CaO6SeSn in P312 | SevenNet-0 (machine-learned potential) (remark: without LO-TO splitting) | highest phonon wavenumber at q = 0 (without LO–TO splitting) 631 cm^-1
Mg2Zn2SeTe3 in Cm | MACE-MPA-0 (machine-learned potential) (remark: without LO-TO splitting) | highest phonon wavenumber at q = 0 (without LO–TO splitting) 267 cm^-1
L12 NbRu3 in Pm-3m, -2.4% biaxial strain in the (111) plane | HSE06 (remark: without LO-TO splitting) | highest phonon wavenumber at q = 0 (without LO–TO splitting) 240 cm^-1
ordered HgS0.4Se0.2Te0.4 in C2/m, on the lattice of Sn5S2SeTe2 | PBEsol (remark: without LO-TO splitting) | highest phonon wavenumber at q = 0 (without LO–TO splitting) 199 cm^-1
CdSnN2 (cadmium tin nitride) in I-42d | PBEsol (remark: without LO-TO splitting) | highest phonon wavenumber at q = 0 (without LO–TO splitting) 650 cm^-1
GdVO4 (gadolinium orthovanadate) in I41/a | SevenNet-0 (machine-learned potential) (remark: without LO-TO splitting) | highest phonon wavenumber at q = 0 (without LO–TO splitting) 776 cm^-1; vs measured: highest zone-centre phonon 830 cm⁻¹ (Raman)
FeTi3 in Immm | HSE06 (remark: without LO-TO splitting) | highest phonon wavenumber at q = 0 (without LO–TO splitting) 305 cm^-1
CuCrSe2 (copper chromium diselenide) in R3m, at 10 GPa | MACE-MPA-0 (machine-learned potential) (remark: without LO-TO splitting) | highest phonon wavenumber at q = 0 (without LO–TO splitting) 293 cm^-1
F4LuS4Sc3 in I4mm, +2.25% biaxial strain in the (110) plane, other dimensions held | r2SCAN (remark: without LO-TO splitting) | highest phonon wavenumber at q = 0 (without LO–TO splitting) 408 cm^-1
AlB2 (aluminium diboride) in P6/mmm, -1.2% uniaxial strain along [11-20] | SG4 (remark: without LO-TO splitting) | highest phonon wavenumber at q = 0 (without LO–TO splitting) 1025 cm^-1; vs measured: unstrained AlB2 (hexagonal AlB2-type, P6/mmm): highest zone-centre phonon 980 cm⁻¹ (Raman scattering)
ScNbO4 (scandium orthoniobate) in C2/m, +2.4% biaxial strain in the (001) plane, other dimensions held | r2SCAN (remark: without LO-TO splitting) | highest phonon wavenumber at q = 0 (without LO–TO splitting) 839 cm^-1
CaPdIn5 in P4/mmm | PBEsol (remark: without LO-TO splitting) | highest phonon wavenumber at q = 0 (without LO–TO splitting) 197 cm^-1